Calculated properties

When Pt₄AuNi₅ (P4/mmm) (ferromagnetic configuration) is calculated with optB86b-vdW, the theoretical band gap is 0.0 eV.

When Ti₃MoB₄ (R3̄m) (using the Ti₃CrB₄ cell parameters) is calculated with PBEsol, the theoretical band gap is 0.0 eV.

We ran PBEsol on Ir₃PtNi₂ (P3m1) and found that its theoretical band gap is 0.0 eV.

We ran PBEsol on TiOF (P41212) and found that its theoretical band gap is 0.0 eV.

When TaNb2BiO10 (Cm) (at 8 GPa) is calculated with HSE06@PBE, the theoretical band gap is 2.9 eV.

When B₂Al₂NP₃ (P3m1) is calculated with HSE06, the theoretical band gap is 0.5 eV.

We ran PBEsol on V₄ZnC₂As (P6̄m2) (+1.5% [112̄0] uniaxial strain, lateral dimensions fixed) and found that its theoretical band gap is 0.0 eV.

When Sr₂GeO₂Se₂ (C2/m) is calculated with LDA, the theoretical band gap is 1.4 eV.

We ran HISS on C₄H₆N₄O₃Se₂ (P1̄) (-2.4% equibiaxial strain in (100), other strain components zero) and found that its theoretical band gap is 4.6 eV.

We ran HSE06 on Fe₆IrSi (R3̄m) (using the Fe₆IrGa cell parameters) and found that its theoretical band gap is 0.0 eV.

We ran PBEsol on CsRbMnF₅ (Pmmm) (remark: doubtful: the gap is so narrow that the bands may be crossed or inverted) and found that its theoretical band gap is 0.1 eV.

When YMoN₃ (Ama2) is calculated with LDA, the theoretical band gap is 1.0 eV.

We ran HSE06 on chalcopyrite AgGaS₂ (+1.6% equibiaxial strain in (110), other strain components zero) and found that its theoretical band gap is 2.2 eV. In the lab, unstrained AgGaS2 (I-42d) shows a band gap of 2.7 eV.

We ran HSE06 on KAu₂P (I4̄2d) (remark: doubtful) and found that its theoretical band gap is 1.5 eV.

When BiInOS₂ (P4/nmm) is calculated with BEEF-vdW, the theoretical band gap is 1.2 eV.

When Zr₃PtPdNiAl₃ (P6̄2c) is calculated with HSE06, the theoretical band gap is 0.0 eV.

When CrRh5 (Cmmm) is calculated with rVV10, the theoretical band gap is 0.0 eV.

We ran r2SCAN-L on CuGaO₂ (C2) (C2 site ordering) and found that its theoretical band gap is 0.0 eV. Measurements on CuGaO2 (Pna21) find a band gap of 1.47 eV (powder, diffuse reflectance absorption edge).

We ran LDA on BaLaTi₂C₅ (P4/mmm) and found that its theoretical band gap is 0.0 eV.

When Au₄Li₃ (Immm) is calculated with HSE06, the theoretical band gap is 0.0 eV.

When SrPbGe₂O₆ (Fm3̄m) is calculated with HSE06, the theoretical band gap is 1.3 eV.

We ran LDA on Zr₄RhPdP₂ (Pm) and found that its theoretical band gap is 0.0 eV.

When Co₄Zn₃Sn (I4/mmm) (using the Rh₄Zn₃Sn cell parameters) is calculated with HSE06, the theoretical band gap is 0.0 eV.

When MoPF₆ (R3̄) is calculated with HSE06, the theoretical band gap is 3.4 eV.